DFT results

Within SevenNet-0 (machine-learned potential), MoRh6Ga (P4/mmm, #123) is found to have an incompressibility of 242 GPa. FePTe (P21/c, #14) was studied in PBEsol, where its electron band mass equals 1.06 m0. AgZnCdTlS4 (Aem2, #39) was studied in PET-OMat-S+D3(BJ) (machine-learned potential), where its mean atomic volume equals 23.7 Å^3/atom. Hf5Zn3 (P4/mmm) was studied in HSE06, where its density of states N(E) averaged over approximately EF ± 0.2 eV equals 0.422 states/eV per atom. Experiment gives unstrained NiO (NaCl type, rhombohedrally distorted, R-3m) an ordered moment of 1.8 μB (for Ni). NiO (R-3m, #166) (uniaxial strain ε = +0.75% along [1-100]) was studied in TM, where its largest local magnetic moment (spin contribution) equals 1.462 Bohr magnetons. Within r²SCAN+rVV10, NiTa2Cl12 (P-1, #2) ([100] axis strained by -3.6%, remaining dimensions unchanged) is found to have a net magnetic moment μ of 0.13 μB/atom. When unstrained SrFeO3 (Pm-3m) is measured, the saturation moment per atom is 0.7 μB (in a saturating field, 4 K, pulsed-field magnetization along [111]). cubic perovskite SrFeO3 (+1% biaxial strain parallel to (111)) was studied in r2SCAN, where its net magnetic moment μ equals 0.79 μB/atom. Within PBEsol+DMFT, Mn2Ru5Co (P3m1, #156) is found to have a maximum long-time d-shell magnetic moment in the paramagnetic phase of 3.265 Bohr magnetons and a maximum instantaneous local moment of a d shell of 3.514 Bohr magnetons. MoTlOF2 (Imma, #74) (C2/m-ordered) was studied in PBEsol, where its density of states N(E) averaged over approximately EF ± 0.4 eV equals 0.457 states/eV per atom and its ΔE relative to the P4/mmm configuration equals -61.42 meV per atom. Within revTPSS, beta-PbO (+2.4% biaxial strain parallel to (100)) is found to have an electron band mass of 0.34 m0. BeZn6S7 (R3m, #160) was studied in WC (remark: doubtful: it includes the strain energy of another functional's geometry), where its enthalpy of formation equals -0.84 eV atom⁻¹. Sr3RuO6 (C2/m, #12) (uniaxial strain ε = -1% along [100]) was studied in WC, where its density of states N(E) averaged over approximately EF ± 0.2 eV equals 0.484 states/eV per atom, its degree of spin polarisation around EF equals 93.53 % and its largest local magnetic moment (spin contribution) equals 1.217 Bohr magnetons. Within PBEsol, TiSiC2 (P63mc, #186) (uniaxial strain ε = -0.75% along [11-20]) is found to have a harmonic mean of the directional hole effective masses of 1.497 m0. B6PN3Sb2 (P3m1) was studied in GAM, where its enthalpy of formation equals 0.57 eV atom⁻¹. Hg2GeS4 (I-42m, #121) was studied in GLLB-SC, where its electron band mass equals 0.19 m0. C14 TiCr2 (P63/mmc, #194) (-2.25% equibiaxial strain in (10-10), other strain components zero) was studied in HSE06, where its computed bandgap energy equals 0.00 eV. Within LAK, RhCo2Ni2Al5 (P4/mmm, #123) (remark: doubtful: it includes the strain energy of another functional's geometry) is found to have an enthalpy of formation of -0.62 eV atom⁻¹. Within HSE06, Au8Zn2Sn (C2/m, #12) is found to have an enthalpy of formation of -0.12 eV atom⁻¹. Within PET-MAD-S 1.6 (machine-learned potential), WTeO6 (Cmmm) (+0.8% biaxial strain in the (100) plane) is found to have a strain energy Es of 2.607 meV per atom and an average in-plane normal stress (+ tensile, − compressive) of 3.591 GPa. Within N12-SX, Sn3O4 (P21/c, #14) is found to have a computed direct band gap of 2.861 eV. Within r2SCAN, Cr5NiTe8 (P2/m, #10) (-1.5% biaxial strain parallel to (001)) is found to have a computed bandgap energy of 0.00 eV. 1T-HfS2 (P-3m1) was studied in r2SCAN, where its harmonic mean of the directional hole effective masses equals 0.776 m0. BaCaCdSb2 (Cmc21, #36) (uniaxial strain ε = +1% along [100]) was studied in HSE06, where its computed direct band gap equals 0.995 eV, its strain energy Es equals 0.673 meV per atom and its uniaxial stress (tension positive) equals 0.658 GPa. Within BEEF-vdW, Ti4FeCo3 (P4/mmm) is found to have a density of states N(E) averaged over approximately EF ± 0.4 eV of 0.943 states/eV per atom, a degree of spin polarisation around EF of 23.68 % and a largest local magnetic moment (spin contribution) of 0.934 Bohr magnetons. Within EV93, Ba6SnO8 (Fm-3m, #225) (+3% biaxial strain parallel to (001)) is found to have a computed direct band gap of 1.750 eV. In the lab, TiN (Fm-3m) shows a formation enthalpy of -337.86 kJ/mol (298 K). TiN (I4/mmm) was studied in MACE-MPA-0 (machine-learned potential), where its enthalpy of formation equals -1.78 eV atom⁻¹. SrPb5Te6 (C2/m, #12) was studied in revPBE0, where its computed bandgap energy equals 2.19 eV. Within r2SCAN, Mn3AsCl2Br (Pm) (remark: doubtful: the result may owe much to the strain of another method's geometry) is found to have a density of states N(E) averaged over approximately EF ± 0.2 eV of 0.535 states/eV per atom and a degree of spin polarisation around EF of -84.37 %. Within MS0, BaCa3S4 (P4/mmm, #123) is found to have an electron band mass of 0.46 m0. Within r2SCAN, NaErTe2 (R-3m, #166) is found to have a lowest zone-center optical phonon frequency (negative if imaginary) of 93.13 cm-1. B1 NpS was studied in PBEsol (remark: doubtful: the average over energy may be far from the value at the Fermi level itself, and can even change the other way), where its density of states N(E) averaged over approximately EF ± 0.2 eV equals 2.952 states/eV per atom. As measured, SiS2 (I-42d) has a volume of 21.34 Å³/atom (diffraction). tetragonal SiS2 (I-42d, #122) was studied in r²SCAN+D3(BJ)-ATM, where its mean atomic volume equals 21.7 Å^3/atom.